Simulation summary

DFT (r2SCAN) predicts that SrLaNO in R3m has a formation energy of -2.28 eV per atom.

SCAN gives Nb2SiC in #194 a formation energy of -0.61 eV per atom.

DFT (PBEsol) predicts that Zn2Cd2S2SeTe in #5 (1 + 1 superlattice) has a formation energy of -0.58 eV per atom.

DFT (PBEsol) gives YScC3N6 in #8 (1 + 1 superlattice) a formation energy of -0.81 eV per atom.

PET-OMat-S (machine-learned potential) gives chalcopyrite CuInSe2 in I-42d a formation energy of -0.44 eV per atom. In experiments on it, the formation enthalpy is -200 kJ/mol.

hybrid DFT (HSE06) predicts that CaC2-type YC2 (remark: doubtful: it includes the strain energy of another functional's geometry) has a formation energy of -0.30 eV per atom. In experiments on YC2 (I4/mmm), the formation enthalpy is -91 kJ/mol (Knudsen effusion mass spectrometry at 2270-2550 K).

MS1 predicts that TiWSi2O8 in #44 (1 + 1 superlattice) (remark: doubtful: it includes the strain energy of another functional's geometry) has a formation energy of -2.46 eV per atom.

PBEsol+D3(BJ) gives a freestanding sheet of GaAlSeS a formation energy of -0.62 eV per atom.

hybrid DFT (HSE06) gives Ta4W2TiAl in P4/mmm (2 + 2 superlattice) a formation energy of -0.08 eV per atom.

DFT (r2SCAN) gives ZrSnGe2O8 in #65 (2 + 2 superlattice) a formation energy of -2.26 eV per atom.

AM05 predicts that NaLaNiCuAs2 in #187 (2 + 2 superlattice) has a formation energy of -0.63 eV per atom.

vdW-DF3-opt1 predicts that ScTaN2 (scandium tantalum nitride) in #160 (remark: doubtful: it includes the strain energy of another functional's geometry) has a formation energy of -1.87 eV per atom.

DFT (r2SCAN) predicts that MnCrB4 (manganese chromium boride) in #191 (2 + 2 superlattice) (remark: doubtful) has a formation energy of -0.32 eV per atom.

PET-MAD-S 1.6 (machine-learned potential) predicts that the Ti-Nb-Mo compound Ti2NbMo3 in #12 has a formation energy of -0.12 eV per atom.

hybrid DFT (HSE06) gives the Sr-Hg-Bi compound SrHgBi in #186 (remark: doubtful) a formation energy of -0.59 eV per atom.

DFT (r2SCAN) gives the Pd-Pt-Cu compound Pd3Pt3Cu4 in #13 (2 + 2 superlattice) a formation energy of -0.06 eV per atom.

DFT (r2SCAN) gives Co2PtNi3 in Amm2 (remark: doubtful: it includes the strain energy of another functional's geometry) a formation energy of -0.02 eV per atom.

MACE-MPA-0 (machine-learned potential) gives half-Heusler TmPdSb a formation energy of -1.11 eV per atom.

OFR2 gives RbTlF2 in Pmma (4 + 4 superlattice) (remark: doubtful: it includes the strain energy of another functional's geometry) a formation energy of -2.13 eV per atom.

DFT (LDA) predicts that Sn2MoWO8 (tin molybdenum tungsten oxide) in #44 (1 + 1 superlattice) (remark: doubtful: it includes the strain energy of another functional's geometry) has a formation energy of -2.02 eV per atom.

PET-MAD-S 1.6 (machine-learned potential) predicts that the Hf-Bi compound HfBi2 in #129 has a formation energy of -0.08 eV per atom.

OFR2 gives ZnCdAs4 in P2221 (2 + 2 superlattice) a formation energy of -0.10 eV per atom.

PET-OMat-S (machine-learned potential) gives the Fe-Al-Ga compound Fe6AlGa in #123 (1 + 1 superlattice) a formation energy of -0.14 eV per atom.

DFT (PBEsol) gives CrB-type VB a formation energy of -0.91 eV per atom. In experiments on it, the formation enthalpy is -138.49 kJ/mol (298 K).

DFT (PBEsol) gives HfZrNi2Cu2Al2 in #156 (1 + 1 superlattice) a formation energy of -0.52 eV per atom.

DFT (r2SCAN) predicts that Cr2Mn3Al in P4/mmm has a formation energy of 0.14 eV per atom.

DFT (r2SCAN) predicts that the Ta-Mo-Rh compound TaMoRh2 in #123 (4 + 4 superlattice) has a formation energy of -0.32 eV per atom.

PET-OMat-S (machine-learned potential) gives the Ni-Cu compound NiCu3 in #139 a formation energy of 0.01 eV per atom.

PET-OMat-S (machine-learned potential) predicts that the Mg-Cd-Co-Cu compound Mg2Cd2CoCu3 in #99 (1 + 1 superlattice) has a formation energy of 0.05 eV per atom.

DFT (r2SCAN) gives the Mg-Au-Al-Ga compound Mg2Au4AlGa in #164 (1 + 1 superlattice) a formation energy of -0.50 eV per atom.

WC predicts that CsRhS2 in R-3m (remark: doubtful: it includes the strain energy of another functional's geometry) has a formation energy of -0.78 eV per atom.

DFT (PBEsol) gives the Au-Zn-Cu compound Au2Zn3Cu3 in #59 (2 + 2 superlattice) a formation energy of -0.13 eV per atom.